Calculated properties

When CF<sub>4</sub> (perfluoromethane) (#15) (at 2 gigapascals) is calculated with vdW-DF2 (remark: without LO-TO splitting), the highest-frequency Γ mode without LO–TO splitting is 1181 1/cm.
In experiments on unstrained SiS2 (bulk chain structure of edge-sharing tetrahedra, Ibam), the highest zone-centre phonon is 630 cm⁻¹ (Raman). We ran rVV10 on SiS2 (P21/c) (on the lattice of GeS2) (remark: without LO-TO splitting) and found that its highest-frequency Γ mode without LO–TO splitting is 580 1/cm.
We ran PET-OMat-S (machine-learned potential) on Sr<sub>2</sub>Ir<sub>4</sub>InGe<sub>3</sub> (#115) (remark: without LO-TO splitting) and found that its highest-frequency Γ mode without LO–TO splitting is 247 1/cm.
We ran PET-OMAD-S (machine-learned potential) on Mg3HgSSe3 (Pm) (remark: without LO-TO splitting) and found that its highest-frequency Γ mode without LO–TO splitting is 318 1/cm.
We ran PET-OMAD-S (machine-learned potential) on In<sub>4</sub>Al<sub>2</sub>P<sub>3</sub>As<sub>3</sub> (#156) (remark: without LO-TO splitting) and found that its highest-frequency Γ mode without LO–TO splitting is 431 1/cm.
In experiments on C3H5N3O4 (Cc), the highest zone-centre phonon is 3142 cm⁻¹ (infrared). We ran rVV10 on C<sub>3</sub>H<sub>5</sub>N<sub>3</sub>O<sub>4</sub> (#9) (remark: without LO-TO splitting) and found that its highest-frequency Γ mode without LO–TO splitting is 3246 1/cm.
When SrBi<sub>2</sub>TiO<sub>6</sub> (#146) is calculated with MACE-MPA-0 (machine-learned potential) (remark: without LO-TO splitting), the highest-frequency Γ mode without LO–TO splitting is 597 1/cm.
When HgBe7S5Se3 (P3m1) is calculated with SevenNet-0 (machine-learned potential) (remark: without LO-TO splitting), the highest-frequency Γ mode without LO–TO splitting is 612 1/cm.
We ran PBEsol on WFe<sub>2</sub>Pt (#119) (remark: without LO-TO splitting) and found that its highest-frequency Γ mode without LO–TO splitting is 255 1/cm.
When RbCd<sub>4</sub>P<sub>2</sub>Sb (#166) is calculated with PET-OMat-S (machine-learned potential) (remark: without LO-TO splitting), the highest-frequency Γ mode without LO–TO splitting is 249 1/cm.
When Ca<sub>3</sub>ScAu<sub>4</sub> (#123) is calculated with PET-MAD-S 1.6 (machine-learned potential) (remark: without LO-TO splitting), the highest-frequency Γ mode without LO–TO splitting is 216 1/cm.
When Ti<sub>4</sub>GaAlN<sub>2</sub> (#187) is calculated with PET-OMat-S (machine-learned potential) (remark: without LO-TO splitting), the highest-frequency Γ mode without LO–TO splitting is 596 1/cm.